Compound & Space group & System & Theory & Result & measured \\
\hline
beta-H2NiO2 & - & 1 GPa & r²SCAN+rVV10 & largest on-site spin moment 1.685 μ_B & H2NiO2 (beta, brucite type, P-3m1) at ambient pressure: ordered moment = 2 μB (powder, for Ni, neutron diffraction) \\
VF2Cl & P4/mmm & - & PBE+U & largest on-site spin moment 1.827 μ_B & - \\
Mn2SSe & C222 & +1.12% shear strain between [001] and [100] & RPBE & largest on-site spin moment 4.210 μ_B & - \\
Sr3CoRhO6 & C2/c & - & PBE+U & largest on-site spin moment 2.630 μ_B & - \\
InV3O8 & Pnnm & - & r2SCAN & largest on-site spin moment 1.780 μ_B & - \\
CdZnV2O7 & Ima2 & - & r2SCAN & largest on-site spin moment 0.000 μ_B & - \\
MgMnB3O7 & Cmme & - & r2SCAN & largest on-site spin moment 3.760 μ_B & - \\
gadolinium sesquioxide & P-3m1 & at the lattice parameters of Y2O3 & LDA & largest on-site spin moment 6.773 μ_B & - \\
Ni & I4/mmm & - & LDA & largest on-site spin moment 0.000 μ_B & Ni (Fm-3m): ordered moment = 0.6 μB (for Ni, reduced to saturation at 0 K) \\
vanadium oxymonochloride & Pmmn & under biaxial strain of +1.5% in the (001) plane & rVV10 & largest on-site spin moment 1.510 μ_B; energy relative to the unstrained structure 4.191 meV/atom; mean biaxial stress (tension positive) 2.610 GPa & unstrained VOCl (orthorhombic, Pmmn): ordered moment = 1.48 μB (for V, 4 K) \\
Li4MnCo3O8 & R-3m & - & HSE06 & largest on-site spin moment 1.962 μ_B & - \\
TlFeGaF6 & P4_2nm & - & r2SCAN & largest on-site spin moment 3.720 μ_B & - \\
CrMoO5 & P4/n & - & r2SCAN & largest on-site spin moment 2.290 μ_B & - \\
Sc2Fe7P4 & Pmn21 & - & PBE & largest on-site spin moment 1.900 μ_B & - \\
Cs3ErBr6 & Fm-3m & - & r2SCAN & largest on-site spin moment 2.824 μ_B & - \\
cadmium iron oxide & I4_1/amd & under biaxial strain of +2% in the (001) plane & PBEsol & largest on-site spin moment 3.713 μ_B; energy relative to the unstrained structure 3.060 meV/atom; mean biaxial stress (tension positive) 2.272 GPa & - \\